* SiO2 (Ibam), at 6 GPa: r2SCAN+D3(BJ) (remark: without LO-TO splitting) top optical phonon 1073 cm-1; vs experiment: SiO2 (P42/mnm) at ambient pressure: highest zone-centre phonon 966.2 cm⁻¹ (Raman)
* PdGeS4 (P2/m): rVV10 (remark: without LO-TO splitting) top optical phonon 334 cm-1
* wurtzite Si<sub>0.5</sub>Ge<sub>0.5</sub>: AM05 (remark: without LO-TO splitting) top optical phonon 410 cm-1; vs experiment: Si0.5Ge0.5 (diamond-type random alloy, Fd-3m): highest zone-centre phonon 490 cm⁻¹ (film, 300 K, Raman scattering)
* ordered Ga₀.₅Al₀.₂₅In₀.₂₅As₀.₇₅Sb₀.₂₅ (Cm, no. 8), -1% equibiaxial strain in (100): PET-OMat-S (machine-learned potential) (remark: without LO-TO splitting) top optical phonon 347 cm-1
* tetragonal yttrium dicarbide, uniaxial strain ∥ [110]: -1%: HSE06 (remark: without LO-TO splitting) top optical phonon 1719 cm-1
* Al<sub>3</sub>ZnSc<sub>2</sub> (R-3m, #166), +1.5% (0001) biaxial strain, out-of-plane dimension fixed: HSE06 (remark: without LO-TO splitting) top optical phonon 411 cm-1
* PbSrCl<sub>4</sub> (P4/mmm, #123): SevenNet-0 (machine-learned potential) (remark: without LO-TO splitting) top optical phonon 175 cm-1
* PtSeSO<sub>8</sub> (Cm, #8): r2SCAN+D3(BJ) (remark: without LO-TO splitting) top optical phonon 1346 cm-1
* AlGaO<sub>3</sub> (R3m, #160): rev-vdW-DF2 (remark: without LO-TO splitting) top optical phonon 716 cm-1
* ordered Si<sub>0.125</sub>Ge<sub>0.875</sub> (I-42m, #121): PET-OMAD-S (machine-learned potential) (remark: without LO-TO splitting) top optical phonon 375 cm-1
* LaAuO3 (R-3c): MACE-MPA-0 (machine-learned potential) (remark: without LO-TO splitting) top optical phonon 459 cm-1
* ZnIrBa<sub>2</sub>N (P4/mmm, #123): SevenNet-l3i5 (machine-learned potential) (remark: without LO-TO splitting) top optical phonon 587 cm-1
* Mn<sub>2</sub>Mg<sub>2</sub>S<sub>3</sub>Se (R3m, #160): PBEsol (remark: not the ground state; without LO-TO splitting) top optical phonon 372 cm-1
* InBa<sub>5</sub> (P4/mmm, #123), (100)-plane biaxial strain: +2.4%: HSE06 (remark: without LO-TO splitting) top optical phonon 76 cm-1
* MgTaSb (P4/nmm): HSE06 (remark: without LO-TO splitting) top optical phonon 261 cm-1
* RhV (Pmma, #51), constrained to the CrRh lattice: PBEsol (remark: without LO-TO splitting) top optical phonon 306 cm-1
* ZnGaScO<sub>4</sub> (R3m, #160), (0001)-plane biaxial strain: +0.75%: r2SCAN (remark: without LO-TO splitting) top optical phonon 665 cm-1
* Co2NiGe2 (R3m), -1.6% uniaxial strain along [11-20]: PBEsol (remark: without LO-TO splitting) top optical phonon 285 cm-1
* Sb<sub>3</sub>S<sub>2</sub> (R-3m, #166): WC (remark: without LO-TO splitting) top optical phonon 225 cm-1
* Mn<sub>2</sub>CSb (P6<sub>3</sub>/mmc, #194), constrained to the Nb<sub>2</sub>CSb lattice: r2SCAN (remark: without LO-TO splitting) top optical phonon 371 cm-1
* Ga<sub>2</sub>Na<sub>2</sub>TeSe<sub>3</sub> (C2, #5): HISS (remark: without LO-TO splitting) top optical phonon 258 cm-1
* vanadium diantimonide (I4/mcm, #140), (110)-plane biaxial strain: -1%: HSE06 (remark: without LO-TO splitting) top optical phonon 277 cm-1
* TlSb<sub>2</sub>O<sub>4</sub>Br (P4/mmm, #123): MACE-MPA-0 (machine-learned potential) (remark: without LO-TO splitting) top optical phonon 523 cm-1
* Al<sub>3</sub>B<sub>4</sub>N<sub>7</sub> (R3m, #160), under an applied pressure of 5 GPa: PBEsol (remark: without LO-TO splitting) top optical phonon 1240 cm-1